Computed values

When tetragonal FeCoNi (I4mm) is calculated with EAM (force field) (remark: without LO-TO splitting), the highest Γ-point phonon frequency is 273 cm^-1.

We ran PBE0@PBE on orthorhombic GeF2 (Pnma) ((001) plane strained biaxially by +1.5%) (remark: doubtful: the step to a band edge, which was taken from another method's bands, may not hold here) and found that its computed energy band gap is 5.95 eV.

We ran GGA-PBE on monoclinic TiSnS4 (Pc) ((001) plane strained biaxially by +2.4%) (remark: doubtful: the gap is so narrow that the bands may be crossed or inverted) and found that its computed min. direct gap is 0.472 eV.

When trigonal Ca2Mg4SbBi3 (P3m1) is calculated with HSE06 hybrid DFT, the computed energy band gap is 1.25 eV.

When orthorhombic Fe2PdPt3Ni2 (Cmmm) is calculated with GGA-PBEsol, the formation energy from the elements is -0.16 eV atom⁻¹.

We ran HSE06@PBE on orthorhombic GeS (Pnma) ((100) plane strained biaxially by -1.2%) and found that its computed energy band gap is 1.37 eV. Experimentally, unstrained GeS (orthorhombic, Pnma) has a band gap of 1.65 eV (direct).

When monoclinic Ta3VO8 (P2/m) is calculated with HSEsol, the computed energy band gap is 0.00 eV.

We ran GGA-PBEsol on Pb3HfZr2O9 (P3m1) (+1.5% biaxial strain in the (0001) plane) and found that its lowest optical phonon frequency at Γ (imaginary shown as negative) is 25.32 cm^-1, its average electronic part of the relative permittivity is 5.987, its long-wavelength refractive index n∞ averaged over polarisation directions is 2.447 and its linear birefringence (e-ray index minus o-ray index) is -0.064.

When tetragonal ordered Hf0.5Zr0.25Ti0.25S2 (P-42m) (under 5 GPa pressure) is calculated with HSE06 hybrid DFT, the computed energy band gap is 1.45 eV.

When monoclinic PtNi7Ge7Si (Cm) ((001) plane strained biaxially by +0.8%) is calculated with SevenNet-0 (machine-learned potential), the E(ε) − E(0) is 0.470 meV/atom and the avg. in-plane stress (+ = tension) is 0.696 GPa.

We ran DFT-LDA on trigonal ordered Hg0.5Cd0.5S (P3m1) and found that its formation energy from the elements is -0.60 eV atom⁻¹.

When wurtzite CdTe (P6_3mc) (-0.5% [0001] uniaxial strain) is calculated with MACE-MPA-0+D3(BJ) (machine-learned potential), the E(ε) − E(0) is 0.134 meV/atom and the axial stress under uniaxial loading (tensile positive) is -0.250 GPa.

When orthorhombic Th3Tl5 (Cmcm) is calculated with r2SCAN+SOC, the density of states within about 0.4 eV of the Fermi energy is 0.533 states/eV per atom.

We ran DFT-LDA on orthorhombic ordered Sn0.5Si0.5Ge2Pb (Amm2) ((010) plane strained biaxially by -0.75%) and found that its E(ε) − E(0) is 1.134 meV/atom and its avg. in-plane stress (+ = tension) is -0.912 GPa.

When hexagonal Mn2SbBi (P-6m2) is calculated with GGA-PBE, the formation energy from the elements is 0.08 eV atom⁻¹.

When high quartz (SiO2) is calculated with GGA-PBEsol, the relative total energy (Pccn phase taken as zero) is -3.80 meV/atom.

We ran DFT-LDA on cubic CsKTe (F-43m) (remark: without LO-TO splitting) and found that its highest Γ-point phonon frequency is 92 cm^-1.

When hexagonal Ba3FeN3 (P6_3/m) ((0001) plane strained biaxially by -1.5%) is calculated with GGA-PBEsol, the V/N is 21.4 A^3/atom.

When monoclinic In6PAs4Sb (Pm) is calculated with r2SCAN meta-GGA, the minimum first-shell distance around As is 2.613 angstrom and the maximum distance from As to its first-shell neighbors is 2.690 angstrom.

When monoclinic ordered MoS1.5Se0.5 (P2_1/m) ((001) plane strained biaxially by -2.4%) is calculated with r2SCAN+D3(BJ), the E(ε) − E(0) is 19.57 meV/atom and the avg. in-plane stress (+ = tension) is -7.106 GPa.

We ran GGA-PBE on B-type La2O3 (C2/m) and found that its V/N is 16.9 A^3/atom. In the lab, La2O3 (Ia-3) shows a volume of 18.62 Å³/atom (diffraction).

When trigonal TiO2 (P3_221) ((11-20) plane strained biaxially by +1.2%) is calculated with GGA-PBEsol, the electron effective mass is 1.15 m_0. Experimentally, unstrained TiO2 (anatase, I41/amd) has an electron mass of 1 m_e (approximate).

We ran CHGNet 0.3.0 (machine-learned potential) on cubic BaZrO3 ((110) plane strained biaxially by +2.4%) and found that its V/N is 15.8 A^3/atom. Measurements on unstrained BaZrO3 (Pm-3m) find a volume of 14.73 Å³/atom (diffraction).

When SnGeSi2O8 (C2) is calculated with GGA-PBE, the V/N is 16.2 A^3/atom.